MgV$_{2}$P$_{2}$O$_{10}$ (space group C2/m, #12), Al$_\text{V}$, on 1 of 6 sublattice sites; PBEsol; cell spin magnetic moment: 4 μB; largest atomic spin magnetic moment: 0.649 μB
InSn$_{3}$ (0001) (space group P6$_{3}$/mmc, #194), 5.5 Å slab; optPBE-vdW (remark: doubtful: it includes the strain energy of another functional's geometry); specific surface energy: 0.29 J/m2
Nb8V2Mo (space group C2/m), (100) surface, 15.1 Å film; r2SCAN; mean distance to the closest neighbouring atom: 2.685 Å; extent of the slab's atomic coordinates along the surface normal: 13.69 Å; shortest nearest-neighbor distance: 2.434 Å
scheelite ZrGeO$_{4}$, Fe$_\text{Ge}$, on 1 of 8 sublattice sites; DSH; calculated energy gap between occupied and unoccupied states: 2.305 eV; cell spin magnetic moment: 4 μB; largest atomic spin magnetic moment: 3.849 μB
Mg$_{5}$Au$_{3}$ (space group P6$_{3}$/mcm, #193), Cd$_\text{Mg}$ (8-fold site), on 1 of 20 sublattice sites; LAK (remark: doubtful: it includes the strain energy of another functional's geometry); energy of substitution: 0.54 eV
ErCuPb (space group P6$_{3}$mc, #186); MS0; magnetization M: 0.97 μB per atom
HgZn2Se3 (space group P3m1), Fe substituting for Zn (site 4 of 4), 1 in 12; PBE0-1/3 (remark: doubtful); calculated largest E$_{g}$ near the Fermi energy: 1.712 eV; calculated energy gap between occupied and unoccupied states: 1.712 eV
ZrNb$_{2}$N (space group P4/nmm, #129); PBEsol; volume: 15.0 Å³ per atom
ilmenite-type CdGeO$_{3}$; PBEsol; E$_{form}$: -1.53 eV per atom
Ni4Zn3Ge (space group I4/mmm); MACE-MPA-0 (machine-learned potential); K$_{0}$: 146 GPa
NaCrSe$_{2}$ (11$\bar{2}$0) (space group R3m, #160), 5.6 Å slab; r2SCAN; magnetization M: 0.75 μB per atom
Zr6PtGe2 (space group P31m), neutral Pt-on-Ge antisite, 27-atom cell; r2SCAN; density of states within about 0.4 eV of the Fermi energy: 0.915 states/eV per atom
TiCoGe (space group P31m, #157); r2SCAN; density of states within about 0.4 eV of the Fermi energy: 0.625 states/eV per atom; electron spin polarization in an energy window around E$_{F}$: 9.35 %; largest atomic spin magnetic moment: 0.492 μB
Fe$_{3}$Co$_{4}$NiB$_{4}$ (space group Cmm2, #35), Ni$_\text{Fe}^{0}$ (next to 4 B, 8 Co, 2 Fe and 1 Ni), 36-atom supercell; r2SCAN; mean radial displacement of the defect's first coordination shell (positive outward): -0.006 Å; maximum host-atom displacement: 0.042 Å
InPO$_{4}$ (100) (space group I$\bar{4}$, #82), 7.8 Å slab; BEEF-vdW; IP: 8.59 eV
Cu$_{2}$CdGeSe$_{2}$Te$_{2}$ (space group C2, #5), Ga$_\text{Ge}$, on 1 of 4 sublattice sites; HSE06 (remark: doubtful: it includes the strain energy of another functional's geometry); energy of substitution: -0.42 eV
Ti$_{3}$InN (010) (space group C2/m, #12), 8.3 Å slab; r²SCAN+SOC; E$_{vac}$ − E$_{F}$: 3.81 eV
NbW3Te8, sheet; r2SCAN; mean distance to the closest neighbouring atom: 2.738 Å; vertical distance between the top and bottom atoms: 3.725 Å; unit cell dimension a: 7.152 Å; average nearest-neighbor distance around W (CN = 6): 2.741 Å; average nearest-neighbor distance around Nb (CN = 6): 2.792 Å
H$_{2}$P$_{2}$ZrO$_{6}$, N$_\text{O}$ in a sheet, on 1 of 18 sublattice sites; HSE06 (remark: doubtful); IP: 7.00 eV
CaRuP, (100) surface slab, about 12 Å thick, orientation given in the ordered crystal's axes, with magnesium in place of the outermost calcium; HSE12; E$_{vac}$ − E$_{F}$: 4.05 eV
Ta$_{2}$WTe$_{3}$S$_{3}$ (space group Cm, #8); rev-vdW-DF2; E$_{form}$: -0.64 eV per atom
Tl$_{2}$CdGeSe$_{4}$ (space group I$\bar{4}$2m, #121); HSE06; calculated largest E$_{g}$ near the Fermi energy: 1.273 eV; calculated energy gap between occupied and unoccupied states: 1.273 eV; vs experiment: band gap 1.52 eV (polycrystal, 300 K, optical absorption)
Ni2Se3 (space group R-3c), (10-11) surface, 7.5 Å film; HISS (remark: doubtful: it includes the strain energy of another functional's geometry); specific surface energy: 0.58 J/m2
HgZn$_{2}$STe$_{2}$ (space group P3m1, #156), Vac$_\text{Te}^{0}$ (next to 3 Hg and 1 Zn), 24-atom simulation cell, with respect to the elemental phases; PET-OMat-S (machine-learned potential); E$_{f}$: 0.82 eV